{"formula": "arsenopyrite-type FeAsSe", "xc": "r²SCAN", "distance to the next valence band [eV]": 0.00}
{"formula": "IrCaO4", "sg": "P21, #4", "case": "Mössbauer signal from 193Ir nuclei", "xc": "r²SCAN", "isomer shift against Ir metal (Ir) [mm/s]": 0.58}
{"formula": "GaAg3Y2", "sg": "Pmm2, #25", "xc": "r²SCAN", "plasma frequency [eV]": 4.04, "rms Fermi velocity [×10⁵ m/s]": 5.19, "resistivity times mean free path [×10⁻¹⁶ Ω m²]": 17.1, "lowest plasma frequency [eV]": 3.65, "highest plasma frequency [eV]": 4.68, "resistivity times mean free path along best axis [×10⁻¹⁶ Ω m²]": 13.4}
{"formula": "AuPt2Y3", "sg": "Cmmm, #65", "xc": "r²SCAN", "volume [Å³ per atom]": 21.7}
{"formula": "Sn2InBiS5", "sg": "Cmc21, #36", "xc": "r2SCAN+rVV10", "electron mass within layers [m_e]": 0.34, "electron density of states mass [m_e]": 1.1, "effective density of conduction states at 300 K [per cm³]": 2.9e+19, "distance to the next conduction band [eV]": 0.13, "hole mass [m_e]": 0.98, "hole mass within layers [m_e]": 0.75}
{"formula": "ZrSiSb", "sg": "P4/nmm, #129", "xc": "r²SCAN", "unscreened plasma energy of free electrons [eV]": 4.34, "least unscreened plasma energy over polarisations [eV]": 2.55, "lowest plasmon [eV]": 17.55, "sunlight absorbed by an opaque piece [%]": 50, "daylight through a 10 nm film [%]": 21, "width of hyperbolic range [eV]": 0.00}
{"formula": "AsOF", "sg": "Cc, #9", "xc": "r2SCAN+rVV10", "elastic constant (C46) [GPa]": 0.1}
{"formula": "V5W3O20", "sg": "P-1", "xc": "r2SCAN+U", "effective density of valence states at 300 K [per cm³]": 1e+20, "distance to the next valence band of its spin [eV]": 0.01, "distance to the valence top of the other spin [eV]": 1.28}
{"formula": "AlAsS4", "sg": "P222", "xc": "r2SCAN+rVV10", "mean Bader basin volume (Al) [Å³]": 5.2, "mean Bader basin volume (As) [Å³]": 14.2, "mean Bader basin volume (S) [Å³]": 33.6}
{"formula": "KAlSiO4", "sg": "P31c", "xc": "r²SCAN", "gap slope with pressure [meV/GPa]": 52.8, "computed gap slope with log volume [eV]": -3.30, "computed least direct gap slope with log volume [eV]": -3.30, "hydrostatic bulk modulus [GPa]": 62.5, "experiment": "bulk modulus 59.7 GPa (by x-ray diffraction under pressure, on a single crystal)"}
{"formula": "LaMgCu17", "sg": "R3m", "xc": "r²SCAN", "volume [Å³ per atom]": 13.4}
{"formula": "Rh3InPbS2", "sg": "R-3m", "xc": "r²SCAN", "states at the Fermi level [per eV per atom]": 0.23}